{"compound": "cubic perovskite TlNiF₃", "method": "r²SCAN", "volume [Å³ per atom]": 14}
{"compound": "NiAgF₄", "space_group": "Cmmm, #65", "method": "r²SCAN", "remark": "doubtful: the cells may be in different spin or electronic states, so their differences needn't come from the stated change", "volume [Å³ per atom]": 13}
{"compound": "Co₂TaSi₂", "space_group": "I4/mmm, #139", "system": "+2.4% isotropic strain within the (100) plane", "method": "PET-OMat-S (machine-learned potential)", "volume [Å³ per atom]": 13}
{"compound": "TaV₂Ge₂", "space_group": "P4/mbm, #127", "system": "under uniaxial strain of +2% in the [100] direction", "method": "r²SCAN", "volume [Å³ per atom]": 15}
{"compound": "RuNi₇Ge₄", "space_group": "P3̄m1, #164", "method": "PBEsol", "volume [Å³ per atom]": 12}
{"compound": "MgZrF₆", "space_group": "P4/mmm, #123", "system": "+0.8% isotropic strain within the (001) plane", "method": "PBEsol", "volume [Å³ per atom]": 17}
{"compound": "FeN3O3Br", "space_group": "P63mc", "method": "r2SCAN+D3(BJ)", "volume [Å³ per atom]": 17}
{"compound": "CoPtNi₂Si₄", "space_group": "I4mm, #107", "system": "+1.2% isotropic strain within the (001) plane", "method": "r2SCAN+rVV10+SOC", "volume [Å³ per atom]": 12}
{"compound": "K2NiF4-type Sr₂HfO₄", "method": "rSCAN", "volume [Å³ per atom]": 15}
{"compound": "HfGeSeTe₃", "space_group": "Cmc2₁, #36", "method": "PET-OMAD-S+D3(BJ) (machine-learned potential)", "volume [Å³ per atom]": 25}
{"compound": "Li3Y3Pd2PtSi3", "space_group": "Cm", "system": "Imm2 order", "method": "SOGGA11", "volume [Å³ per atom]": 17}
{"compound": "Hf₃Zr₃PtSb₂", "space_group": "P6̄2m, #189", "system": "+2% isotropic strain within the (0001) plane", "method": "HSE06", "volume [Å³ per atom]": 22}
{"compound": "PdPtCu₂O₄", "space_group": "P2/m, #10", "system": "under uniaxial strain of -3% in the [001] direction", "method": "PBEsol", "volume [Å³ per atom]": 11}
{"compound": "Ti₄SnSiC₂", "space_group": "P6̄m2, #187", "method": "r2SCAN+D3(BJ)-ATM", "volume [Å³ per atom]": 14}
{"compound": "Mg₄Bi₂N", "space_group": "I4/mmm, #139", "method": "PBEsol", "volume [Å³ per atom]": 20}
{"compound": "CuAl2-type Ta₂Ni", "measured": "volume 15.69 Å³/atom (diffraction)", "method": "PBEsol", "volume [Å³ per atom]": 15}
{"compound": "GaAl₅P₄As₂", "space_group": "Cm, #8", "system": "+1% isotropic strain within the (001) plane", "method": "r²SCAN", "volume [Å³ per atom]": 21}
{"compound": "HgBr₂", "space_group": "Cmc2₁, #36", "system": "at a pressure of 4.5 GPa", "measured": "HgBr2 (Cmc21) at ambient pressure: volume 32.73 Å³/atom (diffraction)", "method": "LDA", "volume [Å³ per atom]": 25}
{"compound": "ordered Mg₀.₂₅Hg₀.₇₅Se", "space_group": "C2/m, #12", "method": "PET-MAD-S 1.6 (machine-learned potential)", "volume [Å³ per atom]": 25}
{"compound": "Sc₄Sb₂PSe", "space_group": "P4/mmm, #123", "method": "HSE06", "volume [Å³ per atom]": 22}
{"compound": "Cu₂ZnSnSe₄", "space_group": "Pmn2₁, #31", "measured": "Cu2ZnSnSe4 (I-42m): volume 22.93 Å³/atom (diffraction)", "method": "PET-OMat-S (machine-learned potential)", "volume [Å³ per atom]": 24}
{"compound": "W5Al2C3", "space_group": "R-3m", "method": "r²SCAN", "volume [Å³ per atom]": 13}
{"compound": "PbAg₂GeO₄", "space_group": "I222, #23", "method": "r²SCAN", "volume [Å³ per atom]": 15}
{"compound": "ZrTiSn₂Se₂", "space_group": "P4mm, #99", "method": "MACE-MPA-0 (machine-learned potential)", "volume [Å³ per atom]": 22}